Calculated properties

Q: What does r2SCAN meta-GGA give for Ag<sub>2</sub>KO<sub>4</sub>Rb (Amm2) (under an applied pressure of 7.5 GPa)?
A: The longest distance from O to its first shell of neighbours is 1.995 Å and the change in volume is -22.35 %.

Q: What does WC give for ordered AlP<sub>0.75</sub>As<sub>0.25</sub> (Amm2)?
A: The hole mass (harmonic mean over directions) is 0.319 m_e.

Task: estimate the PET-MAD-S 1.6 (machine-learned potential) result for HfIr<sub>2</sub>Sc<sub>2</sub> (P-3m1).
Answer: lowest optical phonon at the zone centre (negative if imaginary) 118.0 cm⁻¹

Task: estimate the HSE06 hybrid DFT result for Al<sub>3</sub>Ir<sub>2</sub>NiTi<sub>3</sub> (P-62m) (remark: doubtful: it includes the strain energy of another functional's geometry).
Answer: formation energy -0.93 eV per atom

Task: estimate the BLYP result for BaCd<sub>2</sub>LaZn<sub>2</sub> (P-3m1).
Answer: density of states within about 0.2 eV of the Fermi level 0.928 states/eV per atom

Task: estimate the r2SCAN meta-GGA result for InNZr<sub>2</sub> (R3m).
Answer: lowest optical phonon at the zone centre (negative if imaginary) 84.63 cm⁻¹

Q: What does r2SCANh+SOC give for LuO<sub>4</sub>Sb (C2/m)?
A: The calculated band gap is 4.09 eV.

Task: estimate the DFT (PBEsol) result for lithium metatitanate (Li<sub>2</sub>TiO<sub>3</sub>) (Imm2).
Answer: lowest optical phonon at the zone centre (negative if imaginary) 160.7 cm⁻¹, mean electronic relative permittivity 5.057, mean lattice thermal conductivity at 300 K 10.09 W/(m K), mean lattice thermal conductivity at 300 K with a single isotope of each element 10.21 W/(m K) and long-wavelength refractive index (mean over directions) 2.249
Experimentally, Li2TiO3 (C2/c) has a thermal conductivity of 3 W/(m K) (polycrystal, 300 K, laser flash diffusivity and heat capacity).

Q: What does DFT (PBEsol) give for FGdTe (P4/nmm)?
A: The volume is 20.5 Å³ per atom.

Q: What does r2SCAN+SOC give for CaGeO<sub>5</sub>Zr (C2/c) (-1.6% equibiaxial strain in (001))?
A: The energy relative to the unstrained cell is 4.688 meV/atom and the mean in-plane stress, positive in tension is -3.574 GPa.

Task: estimate the r2SCAN+SOC result for AsBi<sub>2</sub>K<sub>4</sub>PSr<sub>4</sub> (I4mm).
Answer: formation energy -0.86 eV per atom

Task: estimate the r2SCAN meta-GGA result for B2 ReTi.
Answer: phonon-limited resistivity at 300 K 6.7 μΩ cm

Task: estimate the DFT-LDA result for FrK2TaO4 (I-42m).
Answer: electron effective mass 0.45 electron masses

Q: What does HSE06 hybrid DFT give for AlAsPSc (R3m)?
A: The calculated smallest direct gap is 2.255 eV.

Q: What does HSE06 hybrid DFT give for H<sub>2</sub>SZr (R3m)?
A: The lattice constant a is 3.442 Å, the lattice constant c is 13.04 Å, the density is 4.663 g/cm³ and the mean distance to the nearest neighbour is 2.133 Å.

Task: estimate the AM05 result for dimagnesium silicide (Mg<sub>2</sub>Si) (Fm-3m) (+1% equibiaxial strain in (111)).
Answer: energy relative to the unstrained cell 1.568 meV/atom and mean in-plane stress, positive in tension 1.261 GPa

Q: What does DFT (PBEsol) give for ORb<sub>2</sub>Se<sub>2</sub>Zn<sub>2</sub> (C2/m) (uniaxially strained by +1% along [100])?
A: The static dielectric constant is 10.3.

Task: estimate the TPSS result for MAX-phase AlNTi<sub>2</sub> (uniaxially strained by -1% along [1-100]).
Answer: density of states within about 0.2 eV of the Fermi level 0.462 states/eV per atom

Q: What does TM give for Ni<sub>3</sub>Y<sub>2</sub>Zn (R-3m)?
A: The formation energy is -0.35 eV per atom.

Q: What does Vashishta (force field) give for wurtzite indium monophosphide (P6<sub>3</sub>mc) (uniaxially strained by -1.6% along [11-20])?
A: The volume is 25.7 Å³ per atom.
When unstrained InP (F-43m) is measured, the volume is 25.41 Å³/atom (diffraction).

Q: What does DFT (PBEsol) give for AgCu<sub>2</sub>Zn<sub>4</sub> (I4/mmm) (fixed MgCu<sub>2</sub>Zn<sub>4</sub> cell)?
A: The density of states within about 0.2 eV of the Fermi level is 0.229 states/eV per atom.

Q: What does r2SCAN meta-GGA give for AgAuHf (I4mm)?
A: The formation energy is -0.31 eV per atom.

Task: estimate the vdW-DF-cx result for Sc2N (P-3m1).
Answer: calculated band gap 0.00 eV

Task: estimate the BLYP result for K2MgH3F (Immm) (remark: doubtful: it includes the strain energy of another functional's geometry).
Answer: formation energy -1.05 eV per atom